First-principles data

Ag3In4 (space group I4/mmm), +0.75% uniaxial strain along [001]; r2SCAN meta-GGA; lattice parameter along the a axis 3.345 Å; lattice parameter c 27.51 Å; crystallographic density Dx 8.447 g cm⁻³; average distance from each atom to its closest neighbor 3.009 Å; shortest In–neighbor distance in the first coordination shell 2.964 Å; maximum distance from In to its first-shell neighbors 3.374 Å
GaScAl2O6 (space group R3, #146), under biaxial strain of -1.5% in the (0001) plane; DFT (PBEsol); lattice parameter along the a axis 4.911 Å; lattice parameter c 13.50 Å; crystallographic density Dx 4.675 g cm⁻³; average distance from each atom to its closest neighbor 1.898 Å; shortest Al–neighbor distance in the first coordination shell 1.869 Å; maximum distance from Al to its first-shell neighbors 1.998 Å
Au4C3 (space group R-3m, #166), under 2.5 GPa; DFT (PBEsol); lattice parameter along the a axis 3.182 Å; lattice parameter c 33.17 Å; crystallographic density Dx 14.11 g cm⁻³; average distance from each atom to its closest neighbor 2.086 Å; shortest Au–neighbor distance in the first coordination shell 2.037 Å; maximum distance from Au to its first-shell neighbors 2.259 Å
TaNbN2 (space group P-6m2, #187), uniaxial strain ε = +1.2% along [1-100]; DFT (PBE); lattice parameter along the a axis 2.980 Å; lattice parameter c 5.775 Å; crystallographic density Dx 11.38 g cm⁻³; average distance from each atom to its closest neighbor 2.234 Å; shortest N–neighbor distance in the first coordination shell 2.232 Å; maximum distance from N to its first-shell neighbors 2.254 Å
Ga2AlAs3 (space group Imm2, #44); DFT (PBEsol); lattice parameter along the a axis 4.025 Å; lattice parameter b 12.07 Å; lattice parameter c 5.684 Å; crystallographic density Dx 4.705 g cm⁻³; average distance from each atom to its closest neighbor 2.461 Å; shortest As–neighbor distance in the first coordination shell 2.458 Å
NbP (space group I41md), -2% biaxial strain in the (001) plane; DFT (PBEsol); lattice parameter along the a axis 3.253 Å; lattice parameter c 11.52 Å; crystallographic density Dx 6.750 g cm⁻³; average distance from each atom to its closest neighbor 2.497 Å; shortest Nb–neighbor distance in the first coordination shell 2.497 Å; maximum distance from Nb to its first-shell neighbors 2.507 Å [experiment: unstrained NbP (β, I41md): a = 3.34, c = 11.408 Å, density 6.54 g/cm³ (X-ray)]
NbTi2MoN4 (space group P4/mmm, #123), under 4 GPa; DFT (PBEsol); lattice parameter along the a axis 3.015 Å; lattice parameter c 8.502 Å; crystallographic density Dx 7.317 g cm⁻³; average distance from each atom to its closest neighbor 2.107 Å; shortest Ti–neighbor distance in the first coordination shell 2.078 Å; maximum distance from Ti to its first-shell neighbors 2.173 Å
LaMn9Si4 (space group I4/mcm, #140); DFT (PBE); lattice parameter along the a axis 7.889 Å; lattice parameter c 11.69 Å
Cd2STe (space group P3m1); DFT (PBEsol); lattice parameter along the a axis 4.337 Å; lattice parameter c 7.127 Å; crystallographic density Dx 5.500 g cm⁻³; average distance from each atom to its closest neighbor 2.592 Å
La2NiZnSb4 (space group P-4m2, #115), under 8 GPa; DFT (PBEsol); lattice parameter along the a axis 4.225 Å; lattice parameter c 9.855 Å; crystallographic density Dx 8.390 g cm⁻³; average distance from each atom to its closest neighbor 2.834 Å; shortest Sb–neighbor distance in the first coordination shell 2.611 Å; maximum distance from Sb to its first-shell neighbors 3.251 Å
PbSe2O5 (space group P21/c), -1.5% uniaxial strain along [010]; r2SCAN meta-GGA; lattice parameter along the a axis 4.589 Å; lattice parameter b 9.389 Å; lattice parameter c 12.56 Å; crystallographic density Dx 5.844 g cm⁻³; average distance from each atom to its closest neighbor 1.800 Å; shortest Se–neighbor distance in the first coordination shell 1.670 Å [experiment: PbSe2O5 (P21/c): a = 4.515 Å (295 K, diffraction structure determination, on the paper's own axes); unstrained PbSe2O5 (monoclinic): density 5.93 g/cm³ (X-ray diffraction)]
Ge6Si5C (space group P3m1, #156); DFT (PBEsol); lattice parameter along the a axis 3.801 Å; lattice parameter c 18.96 Å; crystallographic density Dx 4.118 g cm⁻³; average distance from each atom to its closest neighbor 2.296 Å; shortest Si–neighbor distance in the first coordination shell 2.246 Å; maximum distance from Si to its first-shell neighbors 2.412 Å
InGaSe2 (space group R3m, #160), uniaxial strain ε = +1.2% along [11-20]; PBE+D3(BJ); lattice parameter along the a axis 3.896 Å; lattice parameter c 24.27 Å; crystallographic density Dx 5.309 g cm⁻³; average distance from each atom to its closest neighbor 2.569 Å; shortest Ga–neighbor distance in the first coordination shell 2.516 Å; maximum distance from Ga to its first-shell neighbors 2.617 Å
ZnBi (space group Pbca, #61); DFT (PBEsol); lattice parameter along the a axis 6.378 Å; lattice parameter b 7.946 Å; lattice parameter c 8.294 Å; crystallographic density Dx 8.670 g cm⁻³; average distance from each atom to its closest neighbor 2.686 Å; shortest Bi–neighbor distance in the first coordination shell 2.730 Å
SnSi7C8 (space group P3m1), -1% uniaxial strain along [0001]; DFT (PBEsol); lattice parameter along the a axis 3.140 Å; lattice parameter c 20.43 Å; crystallographic density Dx 3.917 g cm⁻³; average distance from each atom to its closest neighbor 1.885 Å; shortest Si–neighbor distance in the first coordination shell 1.838 Å; maximum distance from Si to its first-shell neighbors 1.913 Å
1T-rhodium ditelluride (space group P-3m1, #164); DFT (PBEsol); lattice parameter along the a axis 3.907 Å; lattice parameter c 5.296 Å; crystallographic density Dx 8.492 g cm⁻³; average distance from each atom to its closest neighbor 2.635 Å [experiment: a = 3.92, c = 5.41 Å (CdI2 type, high-temperature), density 8.26 g/cm³ (X-ray density)]